First-principles data

Task: estimate the HSE result for HfZr2C2 in Immm.
Answer: theoretical band gap 0.0 eV

Task: estimate the MN15-L result for C12H10N2Te2 in P1 (external pressure of 1.5 GPa).
Answer: theoretical band gap 1.8 eV

Task: estimate the HSE12 result for Pb3STe2 in P3m1.
Answer: theoretical band gap 1.3 eV

Q: What does r²SCAN give for antiperovskite Sr3SnO in Pm-3m ([110], [001] shear strain component = +1.5%) (remark: doubtful: the gap is so narrow that the bands may be crossed or inverted)?
A: The theoretical band gap is 0.0 eV.

Q: What does HSE give for Al2B4As3PSb2 in Cm (+3% axial strain in the [010] direction)?
A: The theoretical band gap is 1.0 eV.

Q: What does HSE give for B-type scandium sesquioxide in C2/m (external pressure of 3 GPa)?
A: The theoretical band gap is 5.3 eV.
Experiment gives Sc2O3 (Ia-3) at ambient pressure a band gap of 5.7 eV.

Task: estimate the GGA-PBEsol result for Ni2Pd4Ge3 in Amm2 ((001) plane strained biaxially by +2%).
Answer: theoretical band gap 0.0 eV

Task: estimate the GGA-PBEsol result for PtAg3Cu4 in Pmm2.
Answer: theoretical band gap 0.0 eV

Q: What does PBEsol+DMFT give for RhAl5 in P-3m1?
A: The theoretical band gap is 0.0 eV.

Task: estimate the r²SCAN result for hexagonal Al4SiC4 (external pressure of 3 GPa).
Answer: theoretical band gap 1.5 eV
In experiments on Al4SiC4 (hexagonal wurtzite-type Al4SiC4, P63mc) at ambient pressure, the band gap is 2.5 eV (phase modulated spectroscopic ellipsometry).

Q: What does HSE03 give for W2CoNiSi2 in R-3m?
A: The theoretical band gap is 0.0 eV.

Task: estimate the GGA-PBEsol result for Cd2Hg4S3Se3 in Cm ((100) plane strained biaxially by -0.8%).
Answer: theoretical band gap 0.0 eV

Q: What does PBEsol+D3(BJ) give for RbLiGeF6 in P312?
A: The theoretical band gap is 6.3 eV.

Task: estimate the HSE result for Zr2CoGe2 in C2/m (external pressure of 15 GPa).
Answer: theoretical band gap 0.0 eV

Task: estimate the HSE result for LaYO2Te in I4mm (-2.4% biaxial strain in the (001) plane, other dimensions held).
Answer: theoretical band gap 2.3 eV

Q: What does PBEsol+DMFT give for LiNbCoAl in P42/mmc?
A: The theoretical band gap is 0.0 eV.

Task: estimate the HSEsol result for Ti2Se3Te in P-6m2 (+2.4% axial strain in the [0001] direction).
Answer: theoretical band gap 0.0 eV

Q: What does HSEsol give for Cd2BiCl in R3m?
A: The theoretical band gap is 0.0 eV.

Q: What does PBEsol+DMFT give for Mn2CoGa in P4/mmm?
A: The theoretical band gap is 0.0 eV.
Measurements on Mn2CoGa (F-43m) find a band gap of 0 eV (metallic, no gap).

Task: estimate the HSE result for HfW2Si2C5 in R3m.
Answer: theoretical band gap 0.0 eV

Task: estimate the GGA-PBEsol result for CrGaF6 in P3.
Answer: theoretical band gap 1.5 eV

Q: What does PBEsol+DMFT give for ZrMn2Zn3 in P4/mmm (-1% biaxial strain in the (001) plane)?
A: The theoretical band gap is 0.0 eV.

Task: estimate the PBEsol+SOC result for Ba2LaSbO6 in Fm-3m (on the lattice of Ba2DySbO6).
Answer: theoretical band gap 4.4 eV

Q: What does r²SCAN give for InScBrI3 in P1?
A: The theoretical band gap is 2.0 eV.